Calculated properties

MgHg$_{6}$Te$_{7}$ in R3m | PET-MAD-S 1.6+D3(BJ) (machine-learned potential) (remark: without LO-TO splitting) | maximum zone-center phonon frequency (no LO-TO splitting): 269 1/cm
AgSnSb in P3m1 | DFT-r2SCAN | formation energy from the elements: 0.1 eV/atom
HfSn$_{2}$S$_{4}$Se$_{2}$ in P-3m1 | MACE-MPA-0+D3(BJ) (machine-learned potential) | frequency of the lowest Γ-point optical mode (negative values denote imaginary frequencies): 18.81 1/cm
HgInPS in R3m, in the HgInPSe lattice | DFT-r2SCAN | bulk elastic modulus: 47 GPa
Mn$_{2}$SeTe in P3m1 | DFT-PBEsol (remark: not the ground state) | average Fermi velocity: 1.378 10⁵ m/s | spin polarization near the Fermi level: -68.38 % | Hill-averaged shear modulus G$_{H}$: 10.65 GPa | isotropic Young's modulus in the Voigt–Reuss–Hill (VRH) scheme: 29.43 GPa | elastic stiffness c11: 54.45 GPa | elastic stiffness c12: 34.16 GPa
potassium pentaselenide (K$_{2}$Se$_{5}$) in C2/m, at p = 4 GPa | MGGAC | average electron effective mass: 0.36 m_0
trirutile MgBi$_{2}$O$_{6}$, +3% strain along [110], no Poisson relaxation | DFT-PBEsol | calculated E$_{gap}$: 0.0 eV [observed: unstrained MgBi2O6 (trirutile, P42/mnm): band gap 1.66 eV (powder, UV-Vis diffuse reflectance)]
Cr3Si-type Mo$_{3}$Al, ε_[111] = +2%, uniaxial | r2SCAN+rVV10 | average DOS within approximately ±0.2 eV of the Fermi level: 0.453 states/eV per atom
CaAuZn$_{2}$Ga in I4mm, in the SrAuZn$_{2}$Ga lattice | DFT-r2SCAN | average nearest-neighbor distance: 2.716 Å | average distance from the Ca site to its 16 nearest neighbors: 3.413 Å
CrPt$_{5}$ in P4/mmm, +1% equibiaxial strain in (001) | vdW-DF2 (remark: doubtful) | mean atomic volume: 17 Å3/atom
Mo$_{2}$Cr$_{2}$C$_{3}$ in C2/m, ε_[010] = +1.5%, uniaxial | DFT-r2SCAN | first-shell C bond distance (max.): 2.192 Å | mean lateral strain ε$_{lat}$: -0.397 %
BaCu$_{2}$InSe$_{3}$S in Cm | DFT-r2SCAN | lattice parameter a: 8.538 Å | lattice constant b: 9.627 Å | unit cell dimension c: 6.395 Å | crystallographic density D$_{x}$: 5.463 g/cm³ | average nearest-neighbor distance: 2.552 Å | interaxial angle β in the conventional cell: 131.4 °
AgCuZnSiS$_{4}$ in I-4 | DFT-r2SCAN | mean atomic volume: 19 Å3/atom
C$_{14}$H$_{16}$N$_{2}$O$_{6}$ in P-1 | r2SCAN+D3(BJ) | frequency of the lowest Γ-point optical mode (negative values denote imaginary frequencies): 53.12 1/cm
delafossite-type CuNbN$_{2}$ | PBEsol0 | calculated E$_{g}$^dir: 2.182 eV
CdSc$_{2}$Ni in P4/mmm | MACE-MPA-0 (machine-learned potential) | formation energy from the elements: -0.4 eV/atom